At the optB86b-vdW level, an orthorhombic SrCuO2(001) slab (6.0 Å slab) shows a mean density of states in a window of roughly ±0.2 eV centred on E_F of 0.726 states/eV per atom.

According to r²SCAN+rVV10, the (010) surface of B2NAs in C2/m (5.2 Å film) has an ionization potential of 5.47 eV.

According to MACE-MPA-0 (machine-learned potential), a monoclinic ZrO2(100) slab (5.1 Å slab) has a surface energy γ of 1.14 J m⁻². Experiment gives ZrO2 (monoclinic, P21/c) a mean surface energy of 3.4 J/m² (surface enthalpy, anhydrous surface, averaged over facets, calorimetry on nanoparticles).

According to PBE+rVV10L, β-BiI has a calculated largest gap near E_F of 0.658 eV and a calculated gap between the highest occupied and lowest unoccupied levels of 0.658 eV. In experiments on it, the band gap is 0.12 eV (at 316 K, by angle-resolved photoemission, on a single crystal).

At the GGA-PBE level, the (0001) surface of Ni2Ga3 in P-3m1 (14.8 Å film) shows a surface energy γ of 1.36 J m⁻².

According to r²SCAN, ordered Hf0.25Zr0.75N in Pm-3m has a ΔE_f of -1.98 eV/atom.

At the WC level, a neutral Te vacancy in ordered YTe0.5Se0.5 in R-3m (28-atom supercell) shows a mean density of states in a window of roughly ±0.4 eV centred on E_F of 0.476 states/eV per atom.

According to r²SCAN, ScAlIn2O6 in R3 has a volume per atom of 11.4 Å3/atom.